At the HSE06+D3(BJ) level, C38H40Cl6N6O2S2 (P-1) (at 1 GPa) shows a calculated electronic band gap of 1.01 eV. At the MS-PBEl level, CdSnBi₂ intermetallic (Fm3̄m) (at 1.5 GPa) shows a calculated electronic band gap of 0.00 eV. At the GGA-PBEsol level, Ni₂CuSn₂ intermetallic (P3m1) shows an E_f of -0.23 eV atom⁻¹. According to HSE06 hybrid DFT, hafnium mononitride (HfN) (P6₃/mmc) (-1.5% uniaxial strain along [0001]) has a calculated electronic band gap of 0.00 eV. Experiment gives unstrained HfN (Fm-3m) a band gap of 0 eV (a metal, no gap). At the optB88-vdW level, Ti2Ru7 (Fmmm) (+1.5% uniaxial strain along [001], other dimensions held) shows an electronic DOS in a window of about ±0.2 eV centered on the Fermi energy of 1.300 states/eV per atom. According to r2SCAN+D3(BJ), C20H20F6O4PS12 (P-1) (at 6 GPa) has an electronic DOS in a window of about ±0.4 eV centered on the Fermi energy of 0.053 states/eV per atom. According to r2SCAN meta-GGA, La₃Fe₂O₃P₂ (I4/mmm) has a calculated electronic band gap of 0.00 eV. According to rev-vdW-DF2, ZrTaMo₂S₈ (zirconium tantalum molybdenum sulfide) (Pmm2) (-1% biaxial strain in the (010) plane) has a mean atomic volume of 18.9 Å3/atom. At the DFT-LDA level, CrAuSe4 (P2/m) (spins parallel) shows a max. atomic spin moment ms of 2.538 Bohr magnetons. According to DFT-LDA, MnOs6Ga (P-6m2) (on the lattice of MnNi6Ga) has a calculated electronic band gap of 0.00 eV. According to GGA-PBEsol, TlSe-type InGaSe₂ (+1.6% uniaxial strain along [110]) has a calculated electronic band gap of 0.00 eV. According to HSE06 hybrid DFT, ZnY₂Pd₃ intermetallic (P4/mmm) (+2% biaxial strain in the (001) plane) (remark: doubtful: the k-mesh, or the interpolation on it, may be too coarse) has an electronic DOS in a window of about ±0.2 eV centered on the Fermi energy of 0.503 states/eV per atom, an energy difference ΔE with respect to the unstrained lattice of 6.598 meV atom⁻¹ and an average of the two in-plane principal stresses (tension taken as positive) of 2.188 GPa. According to DFT-LDA, gamma-titanium monoaluminide (+1.5% uniaxial strain along [110]) has a lowest optical phonon frequency at Γ (imaginary shown as negative) of 266.0 cm-1. At the GGA-PBEsol level, CaCe3Se4 (Cmmm) shows a polycrystalline longitudinal sound velocity of 4.343 km/s, an isotropic aggregate VS of 2.515 km/s and a Debye temperature from elastic wave velocities of 283.8 K. According to r2SCAN meta-GGA, RuGaO₃ (ruthenium gallium oxide) (R3̄) (on the lattice of RuAlO3) has a magnetization M of 0.20 Bohr magnetons per atom. At the rSCAN level, Ag₂MgC₂O₆ (R3̄) shows an average electron effective mass of 0.59 m0. According to HSE06 hybrid DFT, TaCd intermetallic (Cmme) has an electronic DOS in a window of about ±0.2 eV centered on the Fermi energy of 0.330 states/eV per atom and a mean Fermi speed of 7.045 10⁵ m/s. At the GLLB-SC level, HfPt2Se6 (C2/m) shows an average electron effective mass of 0.60 m0. At the MACE-MPA-0+D3(BJ) (machine-learned potential) level, Ba3W2O9 (R-3m) (at 6 GPa) shows a mean atomic volume of 13.8 Å3/atom. Measurements on Ba3W2O9 (R-3c) at ambient pressure find a volume of 14.80 Å³/atom (diffraction). According to PBEsol+D3, Rb₂CdGeSe₄ (I4̄) has an average electron effective mass of 0.27 m0. At the r2SCAN meta-GGA level, CaNbVO₆ (calcium niobium vanadium oxide) (Cm) shows a mean atomic volume of 13.0 Å3/atom. At the HSE06 hybrid DFT level, TiMoNi₄Ag₂ intermetallic (P4̄m2) shows a calculated electronic band gap of 0.00 eV. At the rev-vdW-DF2 level, W2VSnSe8 (P3m1) shows a magnetization M of 0.08 Bohr magnetons per atom. At the MACE-MPA-0 (machine-learned potential) level, Nb₃Ru₄In intermetallic (R3̄m) shows a modulus of rigidity (Hill average) of 51.84 GPa, a Hill-averaged Young's modulus of 142.9 GPa, a C11 of 299.9 GPa, a C12 of 161.7 GPa, a C13 of 140.8 GPa and a C33 of 285.1 GPa. At the HSE06 hybrid DFT level, Ti₄CrN₄ (titanium chromium nitride) (I4/m) (+3.6% biaxial strain in the (001) plane, other dimensions held) shows a calculated electronic band gap of 0.00 eV. According to PET-OMat-S (machine-learned potential), fcc Ir (Fm-3m) has a mean atomic volume of 14.5 Å3/atom. In experiments on Ir (Fm-3m), the volume is 14.15 Å³/atom (diffraction). At the r2SCAN meta-GGA level, Fe₆B₃N₂ (R3̄m) (at 6 GPa) (remark: doubtful) shows a mean atomic volume of 10.1 Å3/atom. According to vdW-DF-cx, TaSn4S6Se4 (P3m1) has a calculated electronic band gap of 0.00 eV. At the HSE06 hybrid DFT level, FeSn2TaO8 (Immm) (remark: not the ground state) shows a mean atomic volume of 11.6 Å3/atom. According to HSE06 hybrid DFT, Nb₄Co₃Ni₃Ga₂ intermetallic (Pm) has an electronic DOS in a window of about ±0.4 eV centered on the Fermi energy of 0.751 states/eV per atom. At the vdW-DF-C09 level, 3R-tantalum(IV) sulfide shows an electronic DOS in a window of about ±0.2 eV centered on the Fermi energy of 0.784 states/eV per atom and a mean Fermi speed of 2.605 10⁵ m/s. According to r2SCAN meta-GGA, InGa₂AlP₂N₂ (P2) (+2% uniaxial strain along [010]) has an electronic DOS in a window of about ±0.2 eV centered on the Fermi energy of 0.061 states/eV per atom, an energy difference ΔE with respect to the unstrained lattice of 2.114 meV atom⁻¹ and a uniaxial stress (tension positive) of 2.063 GPa.